According to optB88-vdW, PbBrF (space group P4/nmm) has a B0 of 45 GPa.
According to RPA, rock-salt lithium hydride (structure from r2SCAN relaxation) has a B0 of 36 GPa. Experimentally, it has a bulk modulus of 31.67 GPa (single crystal, 298 K, natural Li isotopes, adiabatic).
At the r2SCAN level, cubic aluminum antimonide shows a B0 of 56 GPa. When it is measured, the bulk modulus is 58 GPa (zincblende).
According to OFR2, magnesium plumbide (space group Fm-3m, cubic) has a B0 of 41 GPa. In experiments on Mg2Pb (Fm-3m), the bulk modulus is 38.6 GPa (Voigt average from measured stiffnesses).
According to r²SCAN, Reuss's bound, as under hydrostatic pressure, α-bismuth ferrite has a B0 of 106 GPa. In experiments on it, the bulk modulus is 100 GPa (powder, synchrotron XRD in a diamond anvil cell at room temperature).
At the revPBE level, cubic Y2O3 (space group Ia-3) shows a B0 of 131 GPa. Experiment gives it a bulk modulus of 145 GPa.
At the HSE06+D3, Reuss's bound, as under hydrostatic pressure level, potassium magnesium carbonate (space group R-3m, rhombohedral) shows a B0 of 58 GPa. Experimentally, it has a bulk modulus of 57 GPa (single crystal, synchrotron single-crystal XRD in a diamond-anvil cell).
According to r2SCAN, PdCrO2 delafossite has a B0 of 190 GPa.
At the OFR2, Reuss's bound, as under hydrostatic pressure level, CuSe3Br (space group Pmna, orthorhombic) shows a B0 of 15 GPa.
According to optB88-vdW, Reuss's bound, as under hydrostatic pressure, CrOCl (space group Pmmn) has a B0 of 31 GPa. Experiment gives it a bulk modulus of 29 GPa (orthorhombic FeOCl-type layered ambient phase, single crystal, single-crystal x-ray diffraction in diamond anvil cell).
According to rev-vdW-DF2, Reuss's bound, as under hydrostatic pressure, paraelectric cesium dihydrogen phosphate has a B0 of 23 GPa.
At the r²SCANh level, natalyite (NaVSi2O6) shows a B0 of 129 GPa. In the lab, NaVSi2O6 (C2/c) shows a bulk modulus of 114.7 GPa (single crystal, single-crystal XRD in diamond-anvil cell to 11 GPa).